DFT results

PBE run on Al2CuRu [P4/mmm, no. 123] finished: volume per atom = 13.5 Å3/atom
rSCAN run on wolframite-type ScNbO4 [P2/c], +2% biaxial strain in the (001) plane finished: volume per atom = 12.1 Å3/atom
PBE run on ordered Hf0.5Ti0.5O2 [P-42_1m, no. 113], +2.4% biaxial strain in the (001) plane finished: theoretical bandgap energy = 2.36 eV; vs measured: Hf0.5Ti0.5O2 (orthorhombic, Pbcn): optical gap 3.42 eV (film, annealed, indirect allowed transition, XPS Hf:Ti 0.38:0.62, optical absorption)
PBEsol run on HfS2, 2D sheet finished: theoretical bandgap energy = 1.11 eV
PET-OMat-S (machine-learned potential) run on PtK2SeS [Pmmm, no. 47], -2.4% biaxial strain in the (001) plane finished: lowest optical phonon frequency at Γ (imaginary shown as negative) = 32.69 1/cm
SCAN run on Rb2Te [P6_3/mmc, no. 194], at 3 GPa finished: conduction-band effective mass = 0.28 m0
r²SCAN+D3(BJ) run on AlSb [F-43m, no. 216] finished: theoretical min. direct gap = 2.021 eV; vs measured: smallest direct gap 2.22 eV (single crystal, 300 K, p-type, electroreflectance)
HSE06 run on ZrSSe, 2D sheet finished: theoretical bandgap energy = 1.41 eV
PBEsol run on ScLi [P4/nmm, no. 129], P4/nmm order with 50% unlike pairs finished: electronic density of states near the Fermi level (within about 0.2 eV) = 1.331 states/eV per atom, E − E(P4/nmm order, 17% unlike pairs) = 112.8 meV per atom
PET-OMat-S (machine-learned potential) run on Fe2Mn2N [Cmmm, no. 65] finished: incompressibility = 178 GPa
PBEsol run on ordered CdS0.5Se0.5 [P4/mmm, no. 123], at 4 GPa finished: theoretical bandgap energy = 0.00 eV
LAK run on Ni2Ge [P6_3/mmc, no. 194] finished: electronic density of states near the Fermi level (within about 0.2 eV) = 0.562 states/eV per atom
B3LYP run on rhombohedral TiBaO3 [R3m, no. 160], at 10 GPa finished: theoretical bandgap energy = 3.82 eV; vs measured: TiBaO3 (P4mm): band gap 3.3 eV (n-type)
optB88-vdW run on BaB2ZrO6 [R-3, no. 148], +1% biaxial strain in the (0001) plane (remark: doubtful) finished: direction-averaged hole mass mh (harmonic mean) = 2.551 m0
PBEsol run on ZnMg2O3 [I4/mmm, no. 139], +1.6% uniaxial strain along [100], other dimensions held finished: lowest optical phonon frequency at Γ (imaginary shown as negative) = 153.0 1/cm
PET-MAD-S 1.6+D3(BJ) (machine-learned potential) run on ordered MoS0.25Se1.75 [Pm, no. 6], +2.4% uniaxial strain along [100], other dimensions held finished: elastic strain energy = 5.966 meV per atom, uniaxial stress (+ tensile, − compressive) = 3.835 GPa
MACE-MPA-0 (machine-learned potential) run on Y2O2Te [I4/mmm, no. 139] finished: volume per atom = 19.3 Å3/atom
r2SCAN run on MoSnSe4, 2D sheet finished: vacuum work function = 5.61 eV
PBE run on monoclinic NaOH, -0.8% uniaxial strain along [001] finished: unit cell dimension a = 3.438 angstrom, b-axis lattice constant = 3.423 angstrom, lattice parameter c = 5.918 angstrom, volumetric mass density = 1.987 g cm⁻³, mean nearest-neighbour distance = 1.425 angstrom, shortest O–X distance (X in the first shell) = 0.973 angstrom; vs measured: unstrained NaOH (Cmcm): density 2.03 g/cm³
PBE0@PBE run on cubic SrZrO3 [Pm-3m] finished: theoretical min. direct gap = 6.282 eV
PBE run on Ir3PtSiGe3 [Pm, no. 6] finished: volume per atom = 15.8 Å3/atom
HSE06 run on ScCu2GaO4 [P-3m1], -3% biaxial strain in the (0001) plane finished: theoretical bandgap energy = 2.54 eV
r2SCAN run on wurtzite GaAs [P63mc] finished: volume per atom = 22.9 Å3/atom; vs measured: GaAs (F-43m): volume 22.59 Å³/atom (diffraction)
LAK run on ZrHf2SiO8 [I-4m2, no. 119] (remark: doubtful: it includes the strain energy of another functional's geometry) finished: enthalpy of formation = -3.51 eV per atom